Simulation summary

crystal & symmetry & system & theory & remark & atomic volume [Å³ per atom] & observed \\
\hline
Pd$_{2}$Au$_{2}$In$_{3}$Sn & Amm2 & - & DFT (LDA) & - & 18.9 & - \\
SnPbO$_{3}$ & Amm2 & (001) in-plane biaxial strain of -1.2% & AM05 & - & 14.0 & unstrained SnPbO3 (Fd-3m): volume = 15.39 Å³/atom (diffraction) \\
Hf$_{4}$SSe$_{6}$Te & Pm & - & PBE+D3(BJ) & - & 24.5 & - \\
Cu$_{3}$In$_{3}$Sn$_{2}$ & P4mm & - & DFT-PBE & - & 20.9 & - \\
AgAlO2 & Pna21 & - & DFT-PBEsol & - & 12.6 & volume = 12.73 Å³/atom (diffraction) \\
HfZrO$_{4}$ & P2$_{1}$ & (001) in-plane biaxial strain of -2.4% & CHGNet 0.3.0+D3(BJ) (machine-learned potential) & - & 11.6 & - \\
RuCoNi$_{2}$Si$_{8}$ & Cmmm & - & DFT-PBE & - & 13.6 & - \\
LaGa$_{2}$ & P6/mmm & - & DFT-r2SCAN & - & 23.9 & volume = 23.71 Å³/atom (diffraction) \\
LaYCo$_{4}$Cu$_{4}$As$_{4}$ & Pm & - & DFT-PBEsol & - & 14.4 & - \\
KZnCO3F & P-6m2 & - & PET-OMat-S (machine-learned potential) & - & 13.1 & KZnCO3F (P-6c2): volume = 13.02 Å³/atom (293 K, diffraction) \\
Na$_{2}$H$_{2}$SbCl & Pm & pressure: 1 GPa & DFT-PBE & - & 20.5 & - \\
TaMoS2Te2 & P3m1 & - & rev-vdW-DF2 & - & 22.3 & - \\
Ba$_{2}$SnTiO$_{6}$ & Amm2 & - & rigid-ion Morse (force field) & doubtful & 13.4 & - \\
BaSr2Ge3O9 & P4/mmm & +3% biaxial strain in the (110) plane & DFT-r2SCAN & - & 11.9 & - \\
HfNbN$_{2}$ & C2/m & - & DFT-PBE & - & 11.2 & - \\
InAl2As3 & P3m1 & - & PET-MAD-S 1.6 (machine-learned potential) & - & 24.7 & - \\
NbAsI & P-6m2 & - & rev-vdW-DF2 & - & 23.5 & - \\
CuZr & Pm-3m & -1.5% biaxial strain in the (111) plane & DFT-PBE & - & 17.3 & - \\
SnGe3SSe3 & Pm & +3% uniaxial strain along [001] & rev-vdW-DF2 & - & 24.3 & - \\
Nb$_{6}$CN$_{2}$ & P-3m1 & (0001) in-plane biaxial strain of -2% & MACE-MPA-0 (machine-learned potential) & - & 13.5 & - \\
Sn$_{2}$GeSeTe$_{2}$ & P-3m1 & (10-10) in-plane biaxial strain of -1.5% & AM05 & - & 27.3 & - \\
Al$_{4}$PAs$_{3}$ & P-43m & +2% [001] uniaxial strain & GFN1-xTB (tight binding) & - & 21.7 & - \\
Sn$_{3}$HfF$_{10}$ & Pmmm & pressure: 12 GPa & DFT-PBE & - & 12.4 & - \\
cinnabar HgTe & - & - & DFT-r2SCAN & - & 32.7 & HgTe (F-43m): volume = 34.01 Å³/atom (diffraction) \\